formula; symmetry; system; method; result; experimental value
Sc3In2N5; C2/m; Sn substituting for Sc (site 1 of 2), 1 in 9; GGA-PBE; "lattice constant a 10.79 Å; b 3.268 Å; lattice constant c 8.000 Å; average bond length at the dopant site (6 nearest neighbors) 2.270 Å; relative change in mean atomic volume 0.968 %"; -
HfZrSi2O8; I-4m2, no. 119; Ta-for-Hf substitution (Ta_Hf), 1 out of 4; GGA-PBE; "lattice constant a 6.664 Å; lattice constant c 6.001 Å; average bond length at the dopant site (8 nearest neighbors) 2.182 Å; relative change in mean atomic volume -0.202 %"; -
iron vanadium selenide Fe2VSe4; C2/m, no. 12; -; rev-vdW-DF2; "lattice constant a 12.66 Å; b 3.321 Å; lattice constant c 6.754 Å; ρ_calc 6.118 g cm⁻³; mean distance to the closest neighbouring atom 2.457 Å; conventional unit-cell parameter β 113.8 °"; b = 3.52 Å (X-ray diffraction, on the paper's own axes)
tetragonal BaPbO3; -; F-for-O substitution (F_O) (6-fold site), 8.33% F substitution; GGA-PBEsol; "lattice constant a 6.023 Å; lattice constant c 8.857 Å; average bond length at the dopant site (2 nearest neighbors) 2.313 Å; relative change in mean atomic volume 2.682 %"; -
orthorhombic SiS2; Ibam, no. 72; Se-for-S substitution (Se_S), 1 out of 24; PBE+D3(BJ); "lattice constant a 5.404 Å; b 9.567 Å; lattice constant c 5.532 Å; average bond length at the dopant site (2 nearest neighbors) 2.283 Å; relative change in mean atomic volume 0.708 %"; -
calcium manganese silicide CaMnSi; P4/nmm, no. 129; -; GGA-PBE; "lattice constant a 3.934 Å; lattice constant c 7.760 Å"; a = 4.194 Å (300 K, powder X-ray diffraction)
indium gallium aluminum oxide In2GaAlO6; R3, no. 146; Hg-for-Al substitution (Hg_Al), 1 out of 4; GGA-PBE; "lattice constant a 5.337 Å; lattice constant c 14.12 Å; average bond length at the dopant site (6 nearest neighbors) 2.286 Å; relative change in mean atomic volume 3.575 %"; -
HfZrCN; P4/mmm; -; GGA-PBEsol; "lattice constant a 3.240 Å; lattice constant c 4.579 Å; ρ_calc 10.21 g cm⁻³; mean distance to the closest neighbouring atom 2.289 Å; min. internuclear distance 2.289 Å"; -